{"formula": "BiCdO2Br", "sg": "Cmcm", "xc": "r2SCAN+rVV10", "calculated band gap [eV]": 2.22, "experiment": "BiCdO2Br (alloy, I4/mmm): band gap 2.76 eV (nanostructure, diffuse reflectance)"}
{"formula": "LiHg3", "sg": "P63/mmc", "xc": "r2SCAN", "density [g/cm³]": 11.76, "energy above competing phases [meV/atom]": 7, "cohesive energy [eV/atom]": 0.95, "states at Fermi level [per eV per atom]": 0.27}
{"formula": "Li2PdCl6", "sg": "C2", "case": "(100) surface, atoms: as cut", "xc": "HSE06, with the vacuum from r2SCAN+rVV10", "ionisation energy by HSE06 [eV]": 8.61, "electron affinity by HSE06 [eV]": 6.15}
{"formula": "Be-doped BP (10^20.35 cm⁻³) grown at 1100 °C with an anion share of 0.45", "xc": "VASP (PBEsol with hybrid band edges)", "log10 of the holes per cm³": 19.98, "acceptor level [eV]": 0.0792, "log10 of the solubility per cm³": 18.96, "supersaturation [eV]": 0.621}
{"formula": "PaTlO3 (110)", "sg": "Pm-3m", "xc": "r2SCAN", "surface energy [J/m²]": 0.95}
{"formula": "HgNi2Ac2", "sg": "Cmmm", "xc": "r2SCAN+rVV10", "bulk modulus [GPa]": 53, "shear modulus [GPa]": 21, "Young's modulus [GPa]": 57}
{"formula": "Si, doped with 10^19.55 cm⁻³ B, grown at 1200 °C", "xc": "VASP (PBEsol)", "remark": "in holes, at the solubility limit", "log10 of the doping limit per cm³": 20.22}
{"formula": "ordered Hg0.5Cd0.25Zn0.25S", "sg": "Pm", "xc": "r2SCAN+rVV10", "net moment [μB per atom]": 0.00}